LiNb3O8 (P21/c): calculated and measured properties

Band gap. Calculations give 4.48 eV with r²SCANh, 3.21 eV with revPBE, 4.83 eV with GW (G₀W₀@r²SCAN), 3.11 eV with BLYP, 3.16 eV with DFT-LDA, 3.00 eV with vdW-DF-cx, 4.64 eV with hybrid DFT (HSE06), 3.60 eV with DFT (r2SCAN), 3.60 eV with r²SCAN+rVV10, 3.16 eV with DFT (PBE), 4.41 eV with PBEsol+DMFT, 4.05 eV with TASK, 3.62 eV with r²SCAN+D3 and 5.49 eV with PBE0. Experiment gives 3.76 eV (powder, diffuse reflectance), 3.89 eV (powder, optical absorption edge) and 3.71 eV (powder, diffuse reflectance).

Volume. Calculations give 11 Å³/atom with DFT-LDA, 11.37 Å³/atom with r²SCAN+D4, 11.43 Å³/atom with PBE0, 11.32 Å³/atom with r²SCAN+rVV10, 11.06 Å³/atom with HSE06+D3, 11.39 Å³/atom with DFT (PBEsol), 11.14 Å³/atom with HSEsol, 11.44 Å³/atom with vdW-DF-cx, 11.85 Å³/atom with DFT (PBE), 11.48 Å³/atom with PBE+D3, 11.48 Å³/atom with DFT (r2SCAN), 11.44 Å³/atom with hybrid DFT (HSE06), 12.33 Å³/atom with RPBE and 11.32 Å³/atom with r²SCAN+D3. Experiment gives 11.40 Å³/atom (diffraction).

Static dielectric constant. Calculations give 33.3 with r²SCAN+rVV10, 35.9 with PBE+D3, 40.1 with BLYP, 32.8 with r²SCAN0, 35.62 with DFT (PBEsol), 33.5 with r²SCAN+D3, 34.4 with DFT (r2SCAN), 34.8 with PBE0, 33.5 with DFT-LDA, 38.1 with DFT (PBE), 35 with hybrid DFT (HSE06), 39.6 with RPBE, 39.3 with revPBE and 33.6 with r²SCANh. In the lab it is 34 (ceramic, at microwave frequency).